Calculated properties

Calculations on 1T-PdSe2 with DFT-LDA (remark: without LO-TO splitting) yield a maximum zone-center phonon frequency (no LO-TO splitting) of 230 cm-1. In experiments on PdSe2 (orthorhombic puckered pentagonal layered, Pbca), the highest zone-centre phonon is 271.5 cm⁻¹ (300 K, Raman).
With DFT-LDA, we obtain for PbS4Sr3 in P4/mmm (on the lattice of BaSr3S4) (remark: without LO-TO splitting) a maximum zone-center phonon frequency (no LO-TO splitting) of 233 cm-1.
Calculations on B7NP6 in I-4m2 with HSE (remark: without LO-TO splitting) yield a maximum zone-center phonon frequency (no LO-TO splitting) of 905 cm-1.
Calculations on GeV5 in Cmmm (on the lattice of V5Sn) with r²SCAN (remark: without LO-TO splitting) yield a maximum zone-center phonon frequency (no LO-TO splitting) of 279 cm-1.
With SevenNet-l3i5 (machine-learned potential), we obtain for TiPt2Ni in P4/mmm (remark: without LO-TO splitting) a maximum zone-center phonon frequency (no LO-TO splitting) of 224 cm-1.
Calculations on AlAs3NSb3 in Cm (on the lattice of In3AlNAs3) with GGA-PBEsol (remark: without LO-TO splitting) yield a maximum zone-center phonon frequency (no LO-TO splitting) of 662 cm-1.
Calculations on CoNiPt2Si2 in R3m (+1.5% biaxial strain in the (0001) plane, other dimensions held) with SevenNet-0 (machine-learned potential) (remark: doubtful: it relaxed to a cell whose proportions differ from the given one's by over 8%; without LO-TO splitting) yield a maximum zone-center phonon frequency (no LO-TO splitting) of 326 cm-1.
With r²SCAN, we obtain for Co3GaSc2 in R-3m (+1% uniaxial strain along [1-100]) (remark: without LO-TO splitting) a maximum zone-center phonon frequency (no LO-TO splitting) of 342 cm-1.
Calculations on Ge3O8Sn in Pmmm with GGA-PBEsol (remark: without LO-TO splitting) yield a maximum zone-center phonon frequency (no LO-TO splitting) of 836 cm-1.
With HSE, we obtain for Co2Ge2Zr in I4/mmm (-1.6% biaxial strain in the (110) plane) (remark: without LO-TO splitting) a maximum zone-center phonon frequency (no LO-TO splitting) of 365 cm-1.
With r²SCAN, we obtain for Cd2S5Te2Zn5 in R3m (remark: without LO-TO splitting) a maximum zone-center phonon frequency (no LO-TO splitting) of 331 cm-1.
With GGA-PBEsol, we obtain for Cu3AsS4 in Pmn21 (+1% biaxial strain in the (100) plane, other dimensions held) (remark: without LO-TO splitting) a maximum zone-center phonon frequency (no LO-TO splitting) of 332 cm-1.
Calculations on NbSnSSe3 in P3m1 with optB88-vdW (remark: without LO-TO splitting) yield a maximum zone-center phonon frequency (no LO-TO splitting) of 307 cm-1.
With MACE-MPA-0 (machine-learned potential), we obtain for AlOTi2 in P63/mmc (remark: without LO-TO splitting) a maximum zone-center phonon frequency (no LO-TO splitting) of 412 cm-1.
With MACE-MPA-0 (machine-learned potential), we obtain for KSb3Zn4 in P4/mmm (remark: without LO-TO splitting) a maximum zone-center phonon frequency (no LO-TO splitting) of 171 cm-1.
Calculations on B20 AlPt in P213 (-0.8% biaxial strain in the (111) plane) with GGA-PBEsol (remark: without LO-TO splitting) yield a maximum zone-center phonon frequency (no LO-TO splitting) of 353 cm-1.